First-principles data

Ti2ZrBa3O9 (Pmm2), under 5 GPa
functional: DFT (PBEsol)
CBM effective mass: 0.74 m_0

AlBN2 (Pmc21), uniaxial ε_[100] = +3%, ε⊥ = 0
functional: DFT (r2SCAN)
remark: doubtful
CBM effective mass: 0.46 m_0

TaLi3O4 (Pmn21), +0.5% strain applied along the [001] axis
functional: DFT (PBE)
CBM effective mass: 0.68 m_0

Ge2SbScTe5 (P3m1), +2% uniaxial strain along [1-100]
functional: rev-vdW-DF2
remark: doubtful
CBM effective mass: 0.16 m_0

TlScS2 (P63/mmc), ε_biax = +2.4% in the (10-10) plane
functional: PW91
remark: doubtful
CBM effective mass: 1.46 m_0

CuAu-ordered InGaP2 (P-4m2), on the lattice of InAlP2
functional: PBEsol+D3(BJ)
CBM effective mass: 0.07 m_0
measured: InGaP2 (alloy, F-43m): electron mass 0.092 m_e (film, optically detected cyclotron resonance)

YIn2AlN4 (P2/m)
functional: DFT-LDA
remark: doubtful
CBM effective mass: 0.14 m_0

AlGa2PAs2 (Imm2)
functional: RPBE
CBM effective mass: 0.07 m_0

ordered Ba0.5Sr0.5TiO3 (Fm-3m)
functional: DFT (PBE)
CBM effective mass: 0.60 m_0

AgF2H (R-3m)
functional: revPBE+D3(BJ)
CBM effective mass: 0.59 m_0

WO3 (Pm-3m), ε_biax = -1% in the (001) plane
functional: DFT (PBE)
remark: doubtful
CBM effective mass: 0.24 m_0
measured: unstrained WO3 (P21/c): electron mass 0.9 m_e (298 K, approximate value)

W3MoS8 (Pmm2), -0.8% biaxial strain in the (010) plane
functional: PBE+D3(BJ)
remark: doubtful
CBM effective mass: 0.58 m_0

ordered InSe0.5S0.5 (P-6m2)
functional: vdW-DF-C09
CBM effective mass: 0.08 m_0

Ga3P2As (Imm2), -1.2% uniaxial strain along [001]
functional: DFT (PBE)
CBM effective mass: 0.07 m_0

BaCl2 (Pnma), ε_biax = -0.75% in the (100) plane
functional: rSCAN
CBM effective mass: 0.66 m_0

PbCdCs2Br6 (Fm-3m)
functional: LAK
CBM effective mass: 0.29 m_0

TlNaO (P63mc), ε_biax = -0.5% in the (0001) plane
functional: WC
CBM effective mass: 0.26 m_0

CsLuC2O6 (C2/c), at 10 GPa
functional: MS2
CBM effective mass: 1.39 m_0

PbGeS2 (Pmc21), -1.5% uniaxial strain along [100], other dimensions held
functional: optB88-vdW
CBM effective mass: 0.62 m_0

ordered Sn0.5Si0.5O2 (C2)
functional: rSCAN
CBM effective mass: 0.62 m_0

SnHfO4 (Cmmm), +1% strain applied along the [010] axis
functional: rSCAN
CBM effective mass: 0.36 m_0

BiCl3, free-standing 2D crystal
functional: DFT-LDA
CBM effective mass: 0.70 m_0

LiHP2O6 (R32)
functional: PBE+D3
CBM effective mass: 0.37 m_0

Pb2HfSnO6 (P4/m)
functional: DFT (PBEsol)
CBM effective mass: 0.28 m_0